ZrTaN (001) (P4/nmm), sites: 1 / RPA, on RPBE's structures / E_ads(H) from the RPA 0.43 eV
AgBiF4 (I41/amd) / r2SCAN+rVV10 / compression modulus 88 GPa
Cr8O21 (100) (P-1), on: anion / DFT-r2SCAN / H adsorption energy at an anion site -1.06 eV
calcium carbodiimide (CaCN2) (R-3m) / DFT-r2SCAN / average volume per atom 14.5 Å^3/atom; vs lab value: volume = 14.54 Å³/atom (diffraction)
Ba2GeAs2 (11-1) (P21/c) / r2SCAN+rVV10 / surface energy γ 0.61 J m⁻²
BiGa2Se4 (100) (P4/nnc) / DFT-r2SCAN / surface energy γ 0.24 J m⁻²
TaW5 (131) (Cmmm) / DFT-r2SCAN / vacuum work function 4.80 eV
Y4ScSi2B8 (P4/mbm) / DFT-r2SCAN / rigidity modulus 115 GPa / Young's modulus 269 GPa
Fe3Pd5 (Cmmm), neutral vacancy on the iron sublattice (V(Fe)) / DFT-r2SCAN / ΔM_tot per vacancy -3.08 Bohr magnetons
CuVO3 (C2/c), molybdenum replacing vanadium (Mo(V)) / the study of a defect in HSE06 (on r2SCAN's structures) / deepest defect energy level above the VBM or below the CBM, whichever is closer (DFT-HSE06) 0.68 eV / dopant donor level below the CBM (HSE06) 0.68 eV
PbSb2O6-type SrSb2O6 (P-31m) / the study of doping limits (r2SCAN, against HSE06's band edges) / lowest Fermi level attainable by p-type doping, referenced to the VBM 1.14 eV / n-type Fermi-level limit below E_C -0.84 eV
In4Zr16CN12 (P63mc), nonmagnetic calculation / DFT-r2SCAN / average volume per atom 14.5 Å^3/atom
Zr3Te2S4 (P3m1) / DFT-r2SCAN / magnetization M 0.00 μ_B/atom
LiTCB (LiBC4N4) (P-43m), (110) surface / r2SCAN+rVV10 / valence band maximum below the vacuum level 9.54 eV
Sc4Pd3Cu (104) (P4/mmm) / DFT-r2SCAN / vacuum work function 3.56 eV
Mg2AgGa3 (Pmm2) / DFT-r2SCAN / compression modulus 65 GPa